DFT results

Task: estimate the r2SCAN result for tetragonal K2TiMoO6 [#123].
Answer: ΔEf -2.52 eV/atom

Q: What does CHGNet 0.3.0 (machine-learned potential) give for beta′-AgZn?
A: The V/N is 16.1 Å^3/atom.
Experimentally, it has a volume of 15.72 Å³/atom (diffraction).

Task: estimate the PBEsol result for trigonal Cs2PtSi2 [#164].
Answer: V/N 43.0 Å^3/atom

Task: estimate the LDA result for K2NiF4-type Sr2HfO4 (+2% strain applied along the [100] axis).
Answer: elastic strain energy 5.008 meV/atom and uniaxial stress σ (positive in tension) 5.327 GPa

Task: estimate the LDA result for cubic Sr2MgBiO6 [#225].
Answer: electronic DOS in a window of about ±0.2 eV centered on the Fermi energy 0.565 states/eV per atom, Hill-averaged shear modulus GH 57.90 GPa, Hill-averaged Young's modulus 151.0 GPa, C11 251.8 GPa, C12 66.25 GPa and C44 41.82 GPa

Task: estimate the GFN1-xTB (tight binding) result for Ga3AlN4 [Pm] (-1.5% biaxial strain in the (001) plane).
Answer: V/N 12.5 Å^3/atom

Task: estimate the r2SCAN result for NaBiTi2O6 [P4mm] (+1.5% biaxial strain in the (001) plane, other dimensions held) (remark: doubtful).
Answer: hole effective mass (harmonic mean over directions) 0.562 m_e

Task: estimate the WC result for tetragonal Sc2BN3 [#139].
Answer: V/N 10.3 Å^3/atom

Q: What does PBEsol give for tetragonal CoNiSi2 [#123] ((100) in-plane biaxial strain of -2.4%)?
A: The softest optical mode frequency at q = 0 (negative if unstable) is 121.9 cm^-1.

Q: What does LDA give for vacancy-ordered double perovskite potassium hexabromoplatinate(IV) [#225] (under 2 GPa)?
A: The V/N is 25.8 Å^3/atom.
In experiments on K2PtBr6 (Fm-3m) at ambient pressure, the volume is 30.80 Å³/atom (diffraction).

Task: estimate the r2SCAN result for cubic MoRu2Al [#225].
Answer: ΔEf -0.36 eV/atom

Task: estimate the RPBE+D3 result for tetragonal AlBP2 [#115] (remark: doubtful).
Answer: relative permittivity εr (electronic contribution, averaged over directions) 9.743

Task: estimate the rev-vdW-DF2 result for rhombohedral ZnIn2P2I2 [#160].
Answer: electronic DOS in a window of about ±0.4 eV centered on the Fermi energy 0.341 states/eV per atom

Task: estimate the HSE06 result for KGaSiO4 [P63].
Answer: calculated energy gap 5.83 eV

Q: What does r2SCAN give for orthorhombic TiTaNb2Ru4 [#38] (under 6 GPa)?
A: The electronic DOS in a window of about ±0.2 eV centered on the Fermi energy is 0.863 states/eV per atom.

Task: estimate the MACE-MPA-0 (machine-learned potential) result for B2 rhodium aluminide [#221].
Answer: V/N 13.5 Å^3/atom